{"compound": "ErFe4B", "space_group": "P6/mmm", "method": "r²SCAN", "remark": "4f moments left out", "net magnetic moment [μB per atom]": 1.4, "measured": "saturation moment per atom = 0.347 μB (CeCo4B type, 4.2 K)"}
{"compound": "cubic Au2S", "space_group": "Pn-3m", "method": "r2SCAN+rVV10", "volume [Å³ per atom]": 24, "measured": "volume = 21.09 Å³/atom (diffraction)"}
{"compound": "monoclinic Fe3TaSe5", "space_group": "Pm", "method": "r2SCAN+rVV10", "formation energy [eV per atom]": -0.5}
{"compound": "hexagonal Ni2NbSi", "space_group": "P63/mmc", "method": "r²SCAN", "net magnetic moment [μB per atom]": 0.3}
{"compound": "TlCd5O(OH)6F5", "space_group": "Pm", "system": "(100) surface", "method": "r2SCAN+rVV10", "surface energy [J/m²]": 0.7}
{"compound": "Ba3Nb2Mo2O12", "space_group": "Ama2", "method": "GGA-PBEsol", "bulk modulus [GPa]": 197}
{"compound": "tetragonal Ir5Bi", "space_group": "P4/nmm", "method": "r²SCAN", "volume [Å³ per atom]": 18}
{"compound": "Ba2ZnZrS5", "space_group": "Cm", "method": "r²SCAN", "formation energy [eV per atom]": -1.9}
{"compound": "PtSi2O6", "space_group": "P-1", "method": "r2SCAN+rVV10", "formation energy [eV per atom]": -2.2}
{"compound": "Sr3RhO5", "space_group": "Pnnm", "method": "r²SCAN", "volume [Å³ per atom]": 14}
{"compound": "orthorhombic AlBO3", "space_group": "Pbcn", "method": "r²SCAN", "formation energy [eV per atom]": -2.9}
{"compound": "Al2IrO5", "space_group": "C2/c", "method": "r²SCAN", "volume [Å³ per atom]": 10}
{"compound": "orthorhombic NiPdGe", "space_group": "Pnma", "method": "r²SCAN", "remark": "the crystal is unstable", "energy given off on taking up solid S [eV per S atom]": 0.66}
{"compound": "Pt2GaSe5F", "space_group": "Pmm2", "method": "r2SCAN+rVV10", "volume [Å³ per atom]": 21}
{"compound": "MnIrB", "space_group": "Amm2", "method": "r²SCAN", "shear modulus [GPa]": 97, "Young's modulus [GPa]": 253}
{"compound": "B3 MgTe", "method": "an optimally tuned hybrid with spin-orbit coupling", "computed band gap [eV]": 3.9, "measured": "band gap = 3.67 eV (2 K)"}
{"compound": "cubic Ta4H3", "space_group": "I-43d", "method": "r²SCAN", "bulk modulus [GPa]": 217}
{"compound": "Cs2SiH6", "space_group": "Fm-3m", "method": "r²SCAN", "density [g/cm³]": 3.22, "energy above competing phases [meV/atom]": -111, "cohesive energy [eV/atom]": 2.51}
{"compound": "zinc-blende MnAs", "method": "r²SCAN", "density [g/cm³]": 4.61, "energy above competing phases [meV/atom]": 282, "cohesive energy [eV/atom]": 3.21, "states at Fermi level [per eV per atom]": 0.35, "measured": "MnAs (P63/mmc): density = 6.18 g/cm³"}
{"compound": "Co15Ni2Pd", "space_group": "P-31m", "system": "(0001) surface", "method": "r²SCAN", "surface energy [J/m²]": 2.5}
{"compound": "triclinic ScMgNi5", "space_group": "P1", "method": "r²SCAN", "formation energy [eV per atom]": -0.3}
{"compound": "tetragonal NdFeSi", "space_group": "P4/nmm", "method": "r²SCAN", "density [g/cm³]": 6.42, "energy above competing phases [meV/atom]": 67, "states at Fermi level [per eV per atom]": 0.68}
{"compound": "Cu2NiCl6", "space_group": "C2/m", "method": "r2SCAN+U", "bulk modulus [GPa]": 16}
{"compound": "orthorhombic LaGaTcO5", "space_group": "Pbam", "system": "(2 0 1) face", "method": "r²SCAN", "ionization potential [eV]": 4.3}